Calculated properties

crystal  symmetry  functional  atomic volume [Å³ per atom]  lab value
La₃Sb₂Te  Immm  PBEsol  33.3  -
LuBiO₄  P42₁2  r2SCANh  12.5  -
Y₃Ni₃Si  C2/m  r²SCAN  19.1  -
La3Ga5SnO14  P321  HSE06  13.3  volume 13.19 Å³/atom (diffraction)
TaNi2Se2S  P21/m  r2SCAN+rVV10  18.6  -
Pb11HgSn4Te16  Cm  HSEsol  33.0  -
hexagonal tripotassium bismuthide  P6₃/mmc  optB86b-vdW  44.0  volume 45.17 Å³/atom (diffraction)
BiSc₃Te₂  Immm  r²SCAN  26.0  -